HSE06 hybrid DFT run on chalcopyrite CuInS2 (space group I-42d) finished: average volume per atom = 21.5 Å³ per atom [measured: volume = 21.04 Å³/atom (diffraction)]
r2SCAN meta-GGA run on TaReB (space group Ima2) finished: average volume per atom = 12.5 Å³ per atom
r2SCAN meta-GGA run on SnTi₁₆Pb₁₄BaO₄₈ (space group P4mm) finished: average volume per atom = 13.3 Å³ per atom
DFT-LDA run on Ti₄AlN₅ (space group R3̄m) finished: average volume per atom = 8.9 Å³ per atom
r2SCAN meta-GGA run on TiYSbO₆ (space group P312) finished: average volume per atom = 12.5 Å³ per atom
r2SCAN meta-GGA run on Ce₄CaBa₃P₈ (space group R3̄m) finished: average volume per atom = 28.1 Å³ per atom
r2SCAN meta-GGA run on AlMg (space group Pm3̄m) finished: average volume per atom = 18.8 Å³ per atom
DFT (PBEsol) run on RhZr₄N₂ (space group I4/mmm) finished: average volume per atom = 14.9 Å³ per atom
r2SCAN meta-GGA run on CuNb3O8 (space group Ibam) finished: average volume per atom = 11.3 Å³ per atom [measured: CuNb3O8 (P21/c): volume = 11.67 Å³/atom (diffraction)]
DFT (PBEsol) run on columbite IrO₂ finished: average volume per atom = 10.4 Å³ per atom [measured: IrO2 (P42/mnm): volume = 10.68 Å³/atom (diffraction)]
r2SCAN meta-GGA run on Nb₂LiS₄ (space group P3̄m1) finished: average volume per atom = 17.8 Å³ per atom
r2SCAN meta-GGA run on Nb₂Ta₄C₅ (space group C2/m) finished: average volume per atom = 12.0 Å³ per atom
r²SCAN+rVV10 run on ScSeBr (space group Pmmn) finished: average volume per atom = 26.7 Å³ per atom
HSE06 hybrid DFT run on Mo₂WGaLiO₈ (space group Cm) finished: average volume per atom = 10.9 Å³ per atom
r²SCAN+U run on Ga₂Fe₄Ba₆Si₃O₂₁ (space group P2) finished: average volume per atom = 15.8 Å³ per atom
r2SCAN meta-GGA run on ScBiO₃ (space group Pnma) finished: average volume per atom = 13.1 Å³ per atom [measured: ScBiO3 (C2): volume = 13.73 Å³/atom (diffraction)]
HSE06 hybrid DFT run on Be₅CdSe₆ (space group P4̄m2) finished: average volume per atom = 18.7 Å³ per atom
r²SCAN+rVV10 run on PdCaO₂ (space group P4/mmm) finished: average volume per atom = 12.5 Å³ per atom
HSE06 hybrid DFT run on Ca₂SiTeO₇ (space group Imma) finished: average volume per atom = 11.1 Å³ per atom
vdW-DF-cx run on Bi₃Rh (space group Pnma) finished: average volume per atom = 26.5 Å³ per atom
r²SCAN+rVV10 run on Ti₂AlIn₃Se₁₀ (space group Cm) finished: average volume per atom = 24.6 Å³ per atom
r²SCAN+U run on Ti₃Bi₂Lu₂O₁₂ (space group P2₁/c) finished: average volume per atom = 12.2 Å³ per atom
r2SCAN meta-GGA run on CdAlGe3Si3AsS (space group R3m) finished: average volume per atom = 22.3 Å³ per atom
vdW-DF3-opt2 run on Nb4C3S2 (space group P-3m1) finished: average volume per atom = 13.5 Å³ per atom
r²SCANh run on Zn3Si2As6H4 (space group I-42d) finished: average volume per atom = 18.3 Å³ per atom
DFT (PBEsol) run on Mg₆LiB₂ (space group P3m1) finished: average volume per atom = 17.4 Å³ per atom
r²SCAN+rVV10 run on Be₂ZrHf₃Ge₂Te₂ (space group P6̄m2) finished: average volume per atom = 18.2 Å³ per atom
r2SCAN meta-GGA run on WP (space group P6̄m2) finished: average volume per atom = 14.4 Å³ per atom [measured: WP (Pnma): volume = 14.39 Å³/atom (diffraction)]
r²SCAN+rVV10 run on ZnAg₂I₄ (space group Fd3̄m) finished: average volume per atom = 31.7 Å³ per atom
r²SCAN+U run on Ti₅Pb₅O₁₄ (space group P1) finished: average volume per atom = 14.0 Å³ per atom
r²SCAN+rVV10 run on MgTe₂ (space group Pbca) finished: average volume per atom = 29.5 Å³ per atom [measured: MgTe2 (Pa-3): volume = 28.89 Å³/atom (diffraction)]
r2SCAN meta-GGA run on Sr4GeSiB4O14 (space group P-4) finished: average volume per atom = 11.4 Å³ per atom